Calculated properties

DD-RSH-CAM gives ScGaCO (space group R-3m, rhombohedral) a computed band gap of 1.61 eV.
LDA gives TiZr2V (space group F-43m, cubic) (on the lattice of TiNb2V) a computed band gap of 0.00 eV.
rVV10 predicts that ZnCdTe2 (space group P-4m2, tetragonal) (3 + 3 superlattice) has a computed band gap of 0.62 eV.
HSE03 gives Fe3SnAl2 (space group P4/mmm, tetragonal) a computed band gap of 0.00 eV.
HSE03 predicts that HfNbV2C4 (space group Cmmm, orthorhombic) has a computed band gap of 0.00 eV.
HSE06 predicts that ZnGa2SeSTe2 (space group P1, triclinic) (-3% biaxial strain in the (100) plane, other dimensions held) has a computed band gap of 2.26 eV.
AK13 gives Ga4P3As (space group Pmm2) a computed band gap of 2.24 eV. As measured, GaP0.75As0.25 (alloy, F-43m) has a band gap of 2.12 eV (300 K, indirect, single-crystal epitaxial film, optical measurement).
r²SCAN gives Ti5Ru (space group P4/mmm, tetragonal) a computed band gap of 0.00 eV.
GW (G0W0@r2SCAN) gives Al5P3As2 (space group Imm2) a computed band gap of 2.12 eV.
HSE06 gives Mg2SiO4 (space group P-3m1) (-2.4% uniaxial strain along [1-100]) a computed band gap of 6.73 eV. In experiments on unstrained Mg2SiO4 (forsterite, Pnma), the optical gap is 7.5 eV (single crystal, onset of absorption, possibly excitonic, band gap may be higher, optical transmission).
LDA predicts that CsNaOsO4 (space group I-4, tetragonal) (on the lattice of RbNaOsO4) has a computed band gap of 1.02 eV.
OFR2 gives BaCa3Al8 (space group P3m1, trigonal) a computed band gap of 0.00 eV.
PBEsol gives TiZrC2 (space group R-3m, rhombohedral) a computed band gap of 0.00 eV.
r2SCANh gives Y2In2GaN5 (space group R-3m, rhombohedral) (-2.25% biaxial strain in the (10-10) plane) a computed band gap of 2.51 eV.
PBEsol+DMFT predicts that LiTiIrSn (space group F-43m, cubic) has a computed band gap of 0.95 eV.
GW (G0W0@HSE06) gives wolframite-type GaTaO4 (space group P2/c) (+1.2% biaxial strain in the (001) plane) a computed band gap of 5.80 eV. In the lab, unstrained GaTaO4 (P2/c) shows a band gap of 4.61 eV (powder, diffuse reflectance).
PBEsol gives CuSi2P3 (space group Imm2, orthorhombic) (-2% biaxial strain in the (100) plane) a computed band gap of 0.00 eV.
revTPSS gives Y6Sb3AsSe2 (space group C2, monoclinic) a computed band gap of 0.00 eV.
HSE06 gives Mg4CuGa (space group I422, tetragonal) a computed band gap of 0.00 eV.
HISS gives W3Hg (space group Pm-3n) (on the lattice of Ta3Hg) a computed band gap of 0.00 eV.
PBEsol predicts that TiPtAl2 (space group P4/mmm) (on the lattice of TiNiAl2) has a computed band gap of 0.00 eV.
r2SCAN+rVV10 predicts that Sn3WS2Se3 (space group P3m1, trigonal) has a computed band gap of 0.00 eV.
r²SCAN gives C15 NbCo2 (space group Fd-3m, cubic) (+3% biaxial strain in the (001) plane) a computed band gap of 0.00 eV. Measurements on unstrained NbCo2 (MgCu2 type, Fd-3m) find a band gap of 0 eV (a metal, no gap).
r²SCAN predicts that InB3N4 (space group P-43m) (at 3 GPa) has a computed band gap of 3.88 eV.
HSE06 gives Ag3AsS2Te2 (space group C2, monoclinic) a computed band gap of 1.01 eV.
HSE06 gives Nb3Pd (space group Pm-3n, cubic) a computed band gap of 0.00 eV.
HSE06 gives YSc3Cu4 (space group P4/mmm) (on the lattice of YSc3Pd4) a computed band gap of 0.00 eV.
HSE06 gives Mg2Lu3In (space group P-3m1, trigonal) a computed band gap of 0.00 eV.
HSE06 predicts that Ti2ReB2 (space group P4/mbm) has a computed band gap of 0.00 eV.
DD-r2SCANH+SOC predicts that In3AlSb4 (space group R3m, rhombohedral) has a computed band gap of 0.49 eV.
HSE06 predicts that NaAuH2 (space group R-3m) has a computed band gap of 2.84 eV.
rSCAN predicts that NbAl (space group P213, cubic) (on the lattice of NbSn) has a computed band gap of 0.00 eV.